DFT results

Mo2S3Se [P21/m], +1.5% uniaxial strain along [010] by optB88-vdW (remark: doubtful) -> mean electron mass 0.84 m_e
TaNbW2As8 [Cm, #8], -1% equibiaxial strain in (100) by GGA-PBEsol -> volume 17 Å³/atom
SbMoN [P4/nmm, #129] by r²SCAN (remark: doubtful: it includes the strain energy of another functional's geometry) -> energy of formation 0.5 eV/atom
WMoTe4, sheet, +1.6% biaxial strain in its plane by GGA-PBE -> lowest optical phonon at the zone centre (negative if imaginary) 69.31 cm⁻¹
B20 MnSi, -2.25% equibiaxial strain in (001) by GGA-PBEsol -> density of states within about 0.2 eV of the Fermi level 0.753 states/eV per atom, spin polarisation near the Fermi level -23.17 %, largest spin moment on one atom 0.799 μB, energy relative to the unstrained cell 17.30 meV/atom, mean in-plane stress, positive in tension -11.31 GPa; vs experiment: unstrained MnSi (cubic B20, P213): ordered moment = 0.4 μB (for Mn, helimagnetic ordered state)
Cd7SeSTe5 [Cm, #8] by SCAN (remark: doubtful: it includes the strain energy of another functional's geometry) -> energy of formation -0.5 eV/atom
C15 HfCo2 [Fd-3m], no spin by GGA-PBEsol -> density of states within about 0.2 eV of the Fermi level 1.423 states/eV per atom
WMo3Se5Te3 [P3m1, #156], at 2 GPa by rev-vdW-DF2 -> volume 21 Å³/atom
NaAg4Cl5 [C2/m, #12] by PET-MAD-S 1.6 (machine-learned potential) -> volume 22 Å³/atom
MnFeNi6 [P4/mmm, #123] by LDA (remark: doubtful: it includes the strain energy of another functional's geometry) -> energy of formation -0.1 eV/atom
Mg2Zn2STe3 [Pm], +0.8% biaxial strain in the (001) plane by GGA-PBEsol -> mean electron mass 0.12 m_e
ZrGe2SiO8 [P2/m, #10] by rigid-ion Morse (force field) -> energy relative to the Pmmm order -17.46 meV/atom
Ga5AlP6 [P3m1, #156] by PET-OMAD-S (machine-learned potential) -> volume 20 Å³/atom
cubic NiO, (001) biaxial strain, ε_∥ = +1.5%, ε_⊥ = 0 by LDA (remark: not the ground state) -> density of states within about 0.2 eV of the Fermi level 0.915 states/eV per atom, mean Fermi velocity 4.092 10⁵ m/s, spin polarisation near the Fermi level -10.73 %, largest spin moment on one atom 0.399 μB; vs experiment: unstrained NiO (Fm-3m): ordered moment = 1.93 μB (for Ni)
LaYLu2O6 [P4/mmm, #123] by MACE-MPA-0 (machine-learned potential) -> energy of formation -3.2 eV/atom
Ag2PdSn [Pm, #6] by SevenNet-0 (machine-learned potential) -> lowest optical phonon at the zone centre (negative if imaginary) 31.78 cm⁻¹
LiScO2 [P6_3/mmc, #194] by MACE-MPA-0 (machine-learned potential) -> energy of formation -3.0 eV/atom
Ge2SnN4 [Pm, #6] by PET-OMat-S (machine-learned potential) -> volume 14 Å³/atom
cubic SrZrO3 [Pm-3m, #221], input symmetry: Pmmm, pressure: 5 GPa by GGA-PBE -> volume 14 Å³/atom; vs experiment: SrZrO3 (Pnma) at ambient pressure: volume = 13.79 Å³/atom (diffraction)
Tc2Al [I4/mmm], -1.5% uniaxial strain along [001] by GGA-PBE -> density of states within about 0.2 eV of the Fermi level 0.546 states/eV per atom, mean Fermi velocity 4.371 10⁵ m/s
SnGeSeTe [P4mm], +1.5% uniaxial strain along [100] by SevenNet-l3i5 (machine-learned potential) -> volume 29 Å³/atom
NbCoAl2 [I-4m2, #119] by GGA-PBEsol -> density of states within about 0.2 eV of the Fermi level 0.766 states/eV per atom, mean Fermi velocity 2.691 10⁵ m/s
Ga2Al3Sb2As3 [Cm, #8] by GGA-PBE -> volume 26 Å³/atom
InS, nanosheet, uniaxial strain of +3.2% in the sheet plane, transverse to the shortest primitive vector, no Poisson relaxation by r²SCAN -> ionization energy 6.5 eV
W2MoO9 [Cmmm, #65], +2% equibiaxial strain in (001) by GGA-PBE -> longest distance from W to its first shell of neighbours 1.951 Å, strain normal to the (001) plane -0.232 %
MnFe2 [P-3m1, #164], +1.5% equibiaxial strain in (10-10) by revTPSS -> net moment 1.8 μB/atom
Pt2TlS3 [P-3m1, #164], -0.75% equibiaxial strain in (0001) by HSE06@PBE -> computed band gap 1.8 eV
WO3 [Pm-3m, #221], under uniaxial strain of -1% in the [110] direction by PET-OMAD-S (machine-learned potential) -> energy relative to the unstrained cell 0.961 meV/atom, uniaxial stress, positive in tension -2.206 GPa
Li6AsO5Cl [F-43m, #216], +2.25% equibiaxial strain in (001) by HSE06@PBE -> computed band gap 5.5 eV
GaScAl2O6 [Pmma], Pmma order with 67% unlike pairs by GGA-PBEsol (remark: doubtful) -> hole mass (harmonic mean over directions) 1.359 m_e
B2 RuAl [Pm-3m] by GGA-PBEsol -> density of states within about 0.2 eV of the Fermi level 0.790 states/eV per atom, mean Fermi velocity 5.588 10⁵ m/s
zinc-blende BN by GW (G₀W₀@PBE) -> computed band gap 6.1 eV; vs experiment: band gap = 6.2 eV (zincblende, 298 K)